Simulation summary

Within PBE+D2, FeRu intermetallic (P4/mmm) (uniaxial [100] strain of -1%) (remark: doubtful) is found to have a volume of 11.6 Å³/atom.

Within MACE-MPA-0 (machine-learned potential), the strontium lanthanum gallium oxide Sr₃La₃Ga₂O₁₀ (Fmm2) is found to have a volume of 14.9 Å³/atom.

Li2BrI (R3m) was studied in DFT-PBE, where its volume equals 29.4 Å³/atom.

Within DFT-r2SCAN, MoSn₂ intermetallic (I4/mmm) is found to have a volume of 19.4 Å³/atom.

the niobium platinum sulfide NbPtS₄ (P-3m1) was studied in r2SCAN+D3(BJ), where its volume equals 19.3 Å³/atom.

IrCu₂ intermetallic (P-3m1) was studied in DFT-PBE, where its volume equals 13.1 Å³/atom.

Within WC, the barium silver selenide BaAg₂Se₂ (I4/mmm) is found to have a volume of 24.4 Å³/atom.

Within DFT-PBEsol, AuPdSn2 (P-31m) is found to have a volume of 20.9 Å³/atom.

Within Stillinger-Weber (force field), HgZnSeTe (R3m) is found to have a volume of 28.2 Å³/atom.

TiWS₃Se (P3m1) (biaxially strained by +1.5% in the (0001) plane) was studied in GFN1-xTB (tight binding), where its volume equals 17.7 Å³/atom.

ordered Sc₀.₃₇₅Al₀.₆₂₅N (Pm) was studied in DFT-PBEsol, where its volume equals 11.7 Å³/atom.

Within PET-OMat-S (machine-learned potential), Sr2PbO4 (I4/mmm) (at 4 GPa) is found to have a volume of 16.1 Å³/atom. When Sr2PbO4 (Pbam) at ambient pressure is measured, the volume is 15.47 Å³/atom (diffraction).

Within DFT-PBE, the iron nickel boride FeNi₃B₃ (Cc) (biaxially strained by -1.6% in the (001) plane) is found to have a volume of 8.4 Å³/atom.

cubic perovskite lead metastannate (Pm-3m) (P = 3 GPa) was studied in DFT-PBE, where its volume equals 13.7 Å³/atom. Experimentally, PbSnO3 (Fd-3m) at ambient pressure has a volume of 15.39 Å³/atom (diffraction).

Within DFT-PBEsol, FePtPdNi intermetallic (Pmmm) (biaxially strained by -1.5% in the (010) plane) is found to have a volume of 12.9 Å³/atom.

Na₃SeS₂ (P4/mmm) was studied in MACE-MPA-0 (machine-learned potential), where its volume equals 20.2 Å³/atom.

wurtzite aluminum arsenide (P6₃mc) (biaxially strained by +2% in the (0001) plane) was studied in CHGNet 0.3.0 (machine-learned potential), where its volume equals 23.9 Å³/atom. Experiment gives unstrained AlAs (F-43m) a volume of 22.67 Å³/atom (diffraction).

the calcium cadmium zinc oxide CaCd₃Zn₂O₆ (P3m1) was studied in MACE-MPA-0 (machine-learned potential), where its volume equals 15.6 Å³/atom.

Within DFT-PBEsol, Mg₆S₂Se₃Te (P3m1) is found to have a volume of 26.0 Å³/atom.

the barium cobalt tungsten sulfide Ba₂CoWS₆ (Fm-3m) (P = 8 GPa) was studied in AM05, where its volume equals 19.0 Å³/atom.

the lanthanum cobalt oxide La₄Co₃O₁₀ (I4/mmm) was studied in SevenNet-l3i5 (machine-learned potential), where its volume equals 12.4 Å³/atom.

Within DFT-PBE, NaBaHfBiO6 (F-43m) (-0.75% uniaxial strain along [110]) is found to have a volume of 14.6 Å³/atom.

Within MACE-MPA-0 (machine-learned potential), germanium carbide (P3m1) (biaxially strained by -4.5% in the (0001) plane) is found to have a volume of 11.5 Å³/atom.

Ga₅N₄As (R3m) was studied in DFT (LDA), where its volume equals 12.8 Å³/atom.